Computed values

At the DFT-PBEsol level, tetragonal Hf2TiAl intermetallic (space group P4/mmm) shows a minimum optical phonon frequency ω_min at the Γ point (imaginary modes negative) of 129.1 cm-1, a basal-plane ρ_e-ph at 300 K of 38.30 micro-ohm cm, a phonon-limited electrical resistivity ρ_c at 300 K of 39.54 micro-ohm cm, a λ of 0.418 and an electronic mean free path ℓ at 300 K of 3.962 nm. At the DFT-r2SCAN level, tetragonal InAl2P3 (indium aluminum phosphide) (space group I-4m2) (+3% uniaxial strain along [001]) shows a minimum optical phonon frequency ω_min at the Γ point (imaginary modes negative) of 91.58 cm-1, an average κ_L at 300 K of 34.43 W m⁻¹ K⁻¹, a κ_lat ⊥ c at 300 K of 40.22 W m⁻¹ K⁻¹ and an isotropic average of the lattice thermal conductivity tensor at 300 K in the absence of isotopic disorder of 34.51 W m⁻¹ K⁻¹. At the PET-OMAD-S (machine-learned potential) level, tetragonal ZrVGa intermetallic (space group P4/nmm) shows a heat of formation of -0.41 eV atom⁻¹. At the WC level, rhombohedral Ti2AlC (titanium aluminum carbide) (space group R3m) (remark: doubtful: it includes the strain energy of another functional's geometry) shows a heat of formation of -0.77 eV atom⁻¹. At the DFT-r2SCAN level, orthorhombic WTiSiGe3 (space group Amm2) shows a λ of 0.328 and an electronic mean free path ℓ at 300 K of 9.735 nm. According to DFT-HSE06, Ti6GaAs2 (space group P-62m) has a heat of formation of -0.80 eV atom⁻¹. According to DFT-PBEsol, tetragonal KNaLi2Se2 (potassium sodium lithium selenide) (space group P4mm) (remark: without LO-TO splitting) has a top zone-centre optical mode of 388 cm-1. At the DFT-r2SCAN level, CaCdAsH (space group P63mc) (on the lattice of CaCdPH) shows an ε_s of 13.8. According to SOGGA, tetragonal RuNi2Ge3 (ruthenium nickel germanide) (space group P4/mmm) has a density of states N(E) averaged over approximately E_F ± 0.4 eV of 0.412 states/eV per atom. According to DFT-PBEsol, hexagonal PbSe (lead selenide) (space group P63/mmc) has a crystallographic density D_x of 8.262 g/cm3, an average nearest-neighbour interatomic distance of 3.069 Å, an a-axis length of 4.213 Å, a lattice parameter c of 7.483 Å and a Se-site bond length averaged over the 6 nearest neighbours of 3.069 Å. Experiment gives PbSe (Fm-3m) a density of 8.1 g/cm³ (300 K). According to HSEsol, hexagonal VS2 (vanadium sulfide) (space group P63mc) has a largest atomic spin magnetic moment of 1.101 Bohr magnetons. At the TM level, orthorhombic NiP2 (nickel phosphide) (space group Pnnm) shows a density of states N(E) averaged over approximately E_F ± 0.2 eV of 0.241 states/eV per atom. At the DFT-r2SCAN level, Cs2KOI (space group P4/mmm) shows an average volume per atom of 37.3 Å³ per atom. According to DFT-HSE06, monoclinic Sn5C4Ge (space group Cm) has a heat of formation of 0.77 eV atom⁻¹. According to LAK, trigonal Pb5SnS5Te (space group P3m1) (remark: doubtful: it includes the strain energy of another functional's geometry) has a heat of formation of -0.58 eV atom⁻¹. At the DFT-HSE06 level, HfGeSe (space group P4/nmm) shows an average volume per atom of 18.7 Å³ per atom. Experimentally, it has a volume of 18.61 Å³/atom (diffraction). According to PET-OMat-S (machine-learned potential), Ca2PdNiZn (space group Imm2) (+1.5% biaxial strain in the (001) plane) (remark: without LO-TO splitting) has a top zone-centre optical mode of 201 cm-1. At the DFT-HSE06 level, Cd3Zn2Se2Te3 (space group R3m) (-0.75% biaxial strain in the (0001) plane) shows a calculated energy gap of 1.18 eV. At the PET-MAD-S 1.6 (machine-learned potential) level, Ag2ZnSnS3Se (space group P1) (remark: without LO-TO splitting) shows a top zone-centre optical mode of 320 cm-1. At the DFT-HSE06 level, InScGaAl2N5 (space group Cm) shows a crystallographic density D_x of 4.792 g/cm3, an average nearest-neighbour interatomic distance of 1.946 Å, an a-axis length of 16.91 Å, a unit-cell parameter b of 3.249 Å, a lattice parameter c of 4.630 Å and a conventional-cell β of 105.7 °. At the DFT-PBEsol level, NiCo2Ge2 (space group P3m1) shows a bulk modulus of 193 GPa. According to DFT-r2SCAN, rhombohedral KTlPb2Cl6 (potassium thallium lead chloride) (space group R3) (+1% biaxial strain in the (10-10) plane) has a minimum optical phonon frequency ω_min at the Γ point (imaginary modes negative) of 38.54 cm-1, a mean clamped-ion dielectric constant of 3.502 and a long-wavelength refractive index n_∞ averaged over polarisation directions of 1.871. According to DFT-HSE06, tetragonal Y2NiIn intermetallic (space group P4/mmm) has a density of states N(E) averaged over approximately E_F ± 0.2 eV of 0.406 states/eV per atom. According to MACE-MPA-0 (machine-learned potential), tetragonal LaPt2Al2 intermetallic (space group P4/mmm) (remark: without LO-TO splitting) has a top zone-centre optical mode of 342 cm-1.